Benchmark for Zn2GeO4 (R-3)

Density. Calculations give 4.78 g/cm³ with DFT (r2SCAN), 4.82 g/cm³ with r2SCAN+rVV10, 4.81 g/cm³ with r2SCANh and 4.72 g/cm³ with hybrid DFT (HSE06). Measurements give 4.82 g/cm³ (hexagonal) and 4.823 g/cm³ (R-3).

Highest zone-center phonon (calculated without LO-TO splitting). Calculations give 882.4 cm⁻¹ with rigid-ion Morse (force field), 797.8 cm⁻¹ with DFT (r2SCAN), 784.3 cm⁻¹ with B3LYP, 770.3 cm⁻¹ with DFT-PBEsol, 778.6 cm⁻¹ with PET-OMAD-S+D3(BJ) (machine-learned potential) and 807 cm⁻¹ with hybrid DFT (HSE06). In the lab it is 802 cm⁻¹ (micro-Raman).

Lattice constant a. Calculations give 14.25 Å with DFT (r2SCAN), 14.29 Å with PBE0, 14.26 Å with DFT-PBEsol, 14.47 Å with rVV10, 14.37 Å with optB88-vdW, 14.29 Å with AM05, 14.39 Å with revTPSS, 14.45 Å with DFT-PBE, 14.3 Å with hybrid DFT (HSE06), 14.41 Å with B3LYP, 14.24 Å with SCAN, 14.37 Å with revPBE+D3, 14.08 Å with DFT (LDA) and 14.2 Å with r2SCAN+rVV10. Experiment gives 14.22 Å and 14.19 Å (R-3).